Computed values

We ran PBEsol on wolframite-type magnesium tungsten oxide [No. 13] ((001) plane strained biaxially by +1%) and found that its calculated bandgap is 3.3 eV. As measured, unstrained MgWO4 (wolframite, monoclinic, P2/c) has a band gap of 4.06 eV.
We ran PBEsol on MgCd3S2Se2 [No. 166] and found that its calculated bandgap is 0.0 eV.
When InGa4P2N2Sb [No. 8] (under 2.5 GPa) is calculated with r2SCAN, the unit cell dimension a is 12.39 angstrom, the unit cell dimension b is 3.693 angstrom, the lattice parameter c is 9.171 angstrom, the crystallographic density D_x is 5.542 g cm⁻³, the mean nearest-neighbour (NN) spacing is 2.121 angstrom and the shortest center-to-vertex distance in the Sb coordination polyhedron is 2.563 angstrom.
We ran vdW-DF2 on Mn2Co5Pt [No. 99] and found that its E_form is 0.0 eV per atom.